[DFT-PBEsol] tetragonal Ga₂AlN₃ (gallium aluminum nitride) (I4̄m2, tetragonal), -0.75% biaxial strain in the (110) plane: V/N = 11.0 A^3/atom
[DFT-PBEsol] triclinic Mg₅SSe₃Te₂Zn (P1, triclinic): V/N = 26.9 A^3/atom
[BEEF-vdW] monoclinic ordered GeS₁.₅Te₀.₅ (Pm, monoclinic): V/N = 24.2 A^3/atom
[r²SCAN+D3(BJ)] 3R-WS2 (R3m), +1.5% biaxial strain in the (0001) plane: V/N = 18.4 A^3/atom [observed: unstrained WS2 (R3m): volume = 17.74 Å³/atom (diffraction)]
[DFT-PBEsol] tetragonal Au₂CdSiTe₄ (I4̄2m, tetragonal): V/N = 30.2 A^3/atom
[PET-MAD-S 1.6 (machine-learned potential)] MgAg2SiTe4 (I-4): V/N = 31.2 A^3/atom
[DFT-r2SCAN] K3O4Cl (I4/mmm): V/N = 20.7 A^3/atom
[optB88-vdW] TaPt8 (I4/mmm): V/N = 15.8 A^3/atom
[PET-OMat-S (machine-learned potential)] Ta5Cr (C2/m): V/N = 17.2 A^3/atom
[DFT-PBEsol] orthorhombic ordered In₀.₂₅Al₀.₇₅As (Amm2, orthorhombic): V/N = 24.1 A^3/atom
[r²SCAN+D3(BJ)-ATM] monoclinic Ca₆S₅Se (C2/m, monoclinic), at 6 GPa: V/N = 21.4 A^3/atom
[vdW-DF3-opt1] tetragonal Ti₃AuZn₂ intermetallic (P4mm, tetragonal): V/N = 15.6 A^3/atom
[DFT-PBEsol] NaLiSrSiO4 (I-4): V/N = 11.9 A^3/atom
[DFT-r2SCAN] tetragonal MgNbSb (magnesium niobium antimonide) (P4/nmm, tetragonal): V/N = 21.5 A^3/atom
[SCC-DFTB (tight binding)] bct Si (I4/mmm, tetragonal), +1.5% uniaxial strain along [001]: V/N = 21.7 A^3/atom [observed: unstrained Si (Fd-3m): volume = 20.02 Å³/atom (diffraction)]
[MACE-MPA-0 (machine-learned potential)] cubic RuCuGaAl intermetallic (F4̄3m, cubic): V/N = 13.2 A^3/atom
[DFT-HSE06] RhRu3 (P63/mmc): V/N = 13.2 A^3/atom
[SevenNet-l3i5 (machine-learned potential)] orthorhombic Sr₂CdO₃ (strontium cadmium oxide) (Imm2, orthorhombic), +2.4% biaxial strain in the (001) plane: V/N = 17.1 A^3/atom
[DFT-HSE06] tetragonal ordered InP₀.₄As₀.₆ (I4̄m2, tetragonal): V/N = 27.3 A^3/atom
[DFT (LDA)] monoclinic CGe₄Sn₃ (Pm, monoclinic): V/N = 23.4 A^3/atom
[DFT-r2SCAN] hexagonal Zr₃Ti₃Sn₂P (zirconium titanium tin phosphide) (P6̄2m, hexagonal): V/N = 19.3 A^3/atom
[OFR2] orthorhombic TaAl intermetallic (Cmmm, orthorhombic): V/N = 16.4 A^3/atom
[DFT (LDA)] cubic AuCdCuZn intermetallic (F4̄3m, cubic): V/N = 14.7 A^3/atom
[DFT-PBEsol] monoclinic Br₂Cl₂CsOTa (C2, monoclinic): V/N = 27.7 A^3/atom